Computed values

r2SCAN0 gives cuprostibite (dicopper antimonide) an energy of formation of -0.05 eV per atom. Measurements on it find a formation enthalpy of -2.75 kcal/mol, or -0.0398 eV/atom. DFT-r2SCAN gives sodium metasilicate (space group Cmc21, #36) an energy of formation of -2.56 eV per atom. In the lab, it shows a formation enthalpy of -1600 kJ/mol (298 K, Kubaschewski's thermochemical tables). DFT-PBE gives inverse spinel cobalt gallate (space group Imma, #74) (remark: in its own antiferromagnetic order) a net moment of 0.00 μB per atom. AM05 gives cubic barium stannate (space group Pm-3m, #221) a bulk modulus of 147 GPa. When BaSnO3 (Pm-3m) is measured, the bulk modulus is 145.87 GPa (cubic, ceramic, 298 K, about 95% dense, derived from measured E and G). revTPSS gives B3 Ca5 F1 O9 (space group Cm, #8) a lattice constant a of 8.148 Å, a lattice constant b of 16.099 Å, a lattice constant c of 3.547 Å and a cell angle β of 100.78 degrees. Experimentally, it has a = 8.129, b = 16.051, c = 3.539 Å (diffraction structure determination, on the paper's own axes). rev-vdW-DF2 gives chalcopyrite cadmium germanium arsenide (space group I-42d, #122) a longitudinal speed of sound of 4.10 km/s, a transverse speed of sound of 2.24 km/s and a Debye temperature of 249 K. Experiment gives it a longitudinal speed of sound of 3.78 km/s and a Debye temperature of 257 K (chalcopyrite, 4.2 K, from elastic constants). DFT-PBE predicts that C15 LuRh2 (space group Fd-3m, #227) has an energy of formation of -0.73 eV per atom. MS2 gives Co2 Na7 O6 (space group C2/c, #15) (remark: in its own antiferromagnetic order) a net moment of 0.00 μB per atom. BLYP gives strontium tetraborate (space group Pmn21, #31) an energy of formation of -2.67 eV per atom. In experiments on it, the formation enthalpy is -3332.6 kJ/mol (orthorhombic, 298 K). DFT-PBEsol predicts that cubic perovskite potassium manganese fluoride has a volume of 14.4 Å³ per atom. As measured, it has a volume of 14.65 Å³/atom (293 K, diffraction). RPBE predicts that wolframite indium niobate has an energy of formation of -2.06 eV per atom. DFT-HSE06 predicts that rhombohedral chromium tribromide has a spin moment of Cr of 2.92 μB. In experiments on CrBr3 (R-3), the ordered moment is 2.74 μB (rhombohedral layered, for Cr, 6 K, neutron powder diffraction). DFT (LDA) gives cubic rubidium borohydride (space group F-43m, #216) an elastic constant C33 of 48.3 GPa, an elastic constant C44 of 5.8 GPa and an elastic constant C66 of 5.8 GPa. DFT-PBEsol predicts that monoclinic tungsten dioxide (space group P21/c, #14) has a lattice constant a of 5.563 Å, a lattice constant b of 4.901 Å, a lattice constant c of 5.657 Å and a cell angle β of 120.87 degrees. Experimentally, it has a = 5.575, b = 4.9, c = 5.663 Å (polycrystal, powder X-ray diffraction, on the paper's own axes). CAM-B3LYP predicts that Ag2 I4 Mo1 O14 (space group C2/c, #15) (r²SCAN-relaxed geometry) has a theoretical least direct gap of 6.37 eV. r2SCAN0 gives Ba8 S15 Sn4 (space group Pca21, #29) a lattice constant a of 28.845 Å, a lattice constant b of 8.595 Å and a lattice constant c of 25.509 Å. AM05 predicts that In1 K1 O6 Te2 (space group Pnma, #62) has a theoretical band gap of 2.98 eV. vdW-DF2 predicts that Rh2TiSn (space group I4/mmm) has a lattice constant a of 4.256 Å and a lattice constant c of 7.546 Å. B3LYP gives cubic barium fluoride a TO phonon at Γ of 170 cm⁻¹. When BaF2 (Fm-3m) is measured, the zone-centre TO phonon is 193 cm⁻¹ (fluorite, 100 K). r2SCANh predicts that pyrite-type RuS2 (space group Pa-3) has a theoretical least direct gap of 2.05 eV. As measured, it has a smallest direct gap of 1.85 eV. r2SCAN+rVV10 predicts that AuCu3-type uranium trialuminide has a spin moment of U of 2.29 μB. rVV10 predicts that Pb7O4(BO3)Br3 (space group C2/c) has an energy of formation of -1.42 eV per atom. OFR2 gives chalcopyrite zinc germanium arsenide a longitudinal speed of sound of 4.80 km/s, a transverse speed of sound of 2.80 km/s and a Debye temperature of 327 K. Measurements on ZnGeAs2 (I-42d) find a transverse speed of sound of 2.73 km/s and a Debye temperature of 263 K (from elastic constants). optB86b-vdW gives tetragonal CsPb2Br5 a bulk modulus of 18 GPa. In experiments on CsPb2Br5 (I4/mcm), the bulk modulus is 11.5 GPa (tetragonal layered, high-pressure diffraction). SCAN predicts that beta-manganese(II) sulfide has a TO phonon at Γ of 289 cm⁻¹. BLYP predicts that rock salt rubidium iodide (space group Fm-3m, #225) has a longitudinal speed of sound of 2.11 km/s, a transverse speed of sound of 1.20 km/s and a Debye temperature of 102 K. Measurements on it find a longitudinal speed of sound of 2.24 km/s (B1, polycrystal), a transverse speed of sound of 1.16 km/s (B1, polycrystal) and a Debye temperature of 103 K. DFT-PBEsol predicts that EuGe2-type strontium digermanide has an energy of formation of -0.54 eV per atom. LAK predicts that Lu1 Ni1 Si3 (space group Cmmm, #65) has an energy of formation of -0.52 eV per atom. AM05 predicts that AlB2-type tantalum diboride (space group P6/mmm, #191) has a longitudinal speed of sound of 7.02 km/s, a transverse speed of sound of 4.19 km/s and a Debye temperature of 662 K. Experimentally, TaB2 (P6/mmm) has a Debye temperature of 452 K (calorimetric, low temperature, acoustic modes only convention, low-temperature heat capacity). DFT-PBE predicts that post-perovskite CaPtO3 has an isotropic shear modulus of 69.0 GPa, an isotropic Young's modulus of 179 GPa, an isotropic Poisson's ratio of 0.297, an elastic constant C11 of 328 GPa, an elastic constant C12 of 84.1 GPa and an elastic constant C13 of 55.6 GPa. r2SCAN, harmonic gives rutile ZnF2 (space group P42/mnm) (remark: without LO-TO splitting) a top optical phonon of 521 cm⁻¹. As measured, it has a highest zone-centre phonon of 522 cm⁻¹ (rutile, single crystal, B2g, Raman). r2SCAN+D3 predicts that CdI2-type titanium dichloride (space group P-3m1, #164) has a volume of 21.7 Å³ per atom.